Simulation summary

Y3Fe2Si3 (Cmcm) was studied in r2SCAN meta-GGA, where its volume equals 19 Å3/atom.
Within r2SCAN meta-GGA, CuCr2O4(SO4)2 (P-1, No. 2) is found to have a mass density of 3.22 g/cc, an energy relative to competing phases of 34 meV/atom, a cohesive energy of 4.49 eV per atom and a total density of states (TDOS) at EF of 0.16 per eV per atom.
LuNi2Be2 intermetallic (I4/mmm, No. 139) (no spin) was studied in r2SCAN meta-GGA, where its volume equals 12 Å3/atom.
Within HSE06 hybrid DFT, Sr2TeI2 (R-3m, No. 166) is found to have a computed bandgap of 3.6 eV.
Within r2SCAN meta-GGA, NiIrZnGa intermetallic (R-3m, No. 166) is found to have a mass density of 12.51 g/cc, a cohesive energy of 4.37 eV per atom and a total density of states (TDOS) at EF of 0.41 per eV per atom.
Within r²SCAN+U fit to orders, Monte Carlo, radium vanadium fluoride (RaV2F6) (P6_3/mmc, No. 194) (transition: Néel) is found to have a T_N (fit to magnetic configurations) of 128 K.
Within r²SCAN+U fit to orders, nickel cobalt fluoride (NiCoF6) (P-1, No. 2) is found to have a spin-wave bandwidth from exchange constants fitted to magnetic orderings of 79 meV, a Weiss temperature θ from a fit to spin-configuration energies of -305 K and a spin stiffness D (fit to magnetic orderings) of 643 meV Å².
Within r2SCAN meta-GGA, Pd2AuAl intermetallic (P4/mmm, No. 123) is found to have a mass density of 11.99 g/cc, an energy relative to competing phases of -6 meV/atom, a cohesive energy of 4.44 eV per atom and a total density of states (TDOS) at EF of 0.30 per eV per atom.
barium iridium oxide (BaIr2O6) (P-31m, No. 162) was studied in r2SCAN meta-GGA, where its maximum local moment m_max equals 0.40 μ_B, its saturation magnetization equals 0.00 T, its unsigned degree of spin polarisation at EF equals 0.0 % and its energy by which FM order is favored over the best competing order equals -12.5 meV per magnetic atom.
Within r2SCAN meta-GGA, rhenium ruthenium phosphide (ReRuP) (Pnma, No. 62) is found to have a net magnetic moment μ of 0.0 μB/atom.
KCrO2 (potassium chromite) (R-3m, No. 166) was studied in r²SCANh, where its energy gap at the r²SCANh level equals 4.25 eV and its Eg,dir − Eg (r2SCANh) equals 0.15 eV.
Ti2Nb3 (I4/mmm) was studied in DFT (PBE), where its heat of formation equals 0.1 eV per atom.
Nd6Mn4P4O7 (P-4m2, No. 115) was studied in r2SCAN meta-GGA (remark: 4f levels left out), where its computed minimum vertical gap between the valence and conduction bands equals 0.98 eV.
CsTlO2 (P63/mmc) was studied in DD-r²SCANH with spin-orbit coupling, where its difference between the lowest direct and fundamental band gaps (E_dir − Eg) in DD-r2SCANH equals 0.09 eV.
Within r2SCAN meta-GGA, strontium tin nitride (SrSnN2) (Pbca, No. 61) is found to have a volume of 17 Å3/atom.
MnPtO4 (P1) was studied in r²SCAN+rVV10, where its maximum local moment m_max equals 2.47 μ_B, its saturation magnetization equals 0.00 T and its energy by which FM order is favored over the best competing order equals -32 meV per magnetic atom.
Within r2SCAN meta-GGA, cesium potassium nickel phosphide (CsKNiP2) (Cmcm, No. 63) is found to have a volume of 26 Å3/atom.
lithium iron sulfide (Li2Fe5S8) (C2/m, No. 12) was studied in r2SCAN meta-GGA, where its mass density equals 3.55 g/cc, its energy relative to competing phases equals 103 meV/atom, its cohesive energy equals 3.99 eV per atom and its total density of states (TDOS) at EF equals 0.20 per eV per atom.
Within r²SCAN+rVV10, U2Ir5PdB2 (P4/mmm) is found to have a mass density of 16.98 g/cc, an energy relative to competing phases of 153 meV/atom, a cohesive energy of 7.17 eV per atom and a total density of states (TDOS) at EF of 0.68 per eV per atom.
Within r2SCAN meta-GGA, Rb3TiCl2F4 (P4/mmm, No. 123) is found to have a volume of 22 Å3/atom.
Within r2SCAN meta-GGA, U2Ta6N7 (Fm-3m) is found to have a heat of formation of -1.2 eV per atom.
Within r²SCAN+U, magnesium titanium oxide (MgTi2O4) (I4_1/a, No. 88) is found to have a computed bandgap of 1.0 eV.
Within r2SCAN meta-GGA, lanthanum aluminum silicide (LaAlSi) (I4_1md, No. 109) is found to have a mass density of 4.67 g/cc, an energy relative to competing phases of -54 meV/atom and a total density of states (TDOS) at EF of 0.11 per eV per atom.
Within HSEsol, 4H-CdI2 (P63mc) is found to have a computed minimum vertical gap between the valence and conduction bands of 3.36 eV and a mass density of 5.58 g/cc. As measured, CdI2 (P63mc) has a smallest direct gap of 3.8 eV (at an unstated temperature, by optical reflectivity, on a single crystal) and a density of 5.67 g/cm³.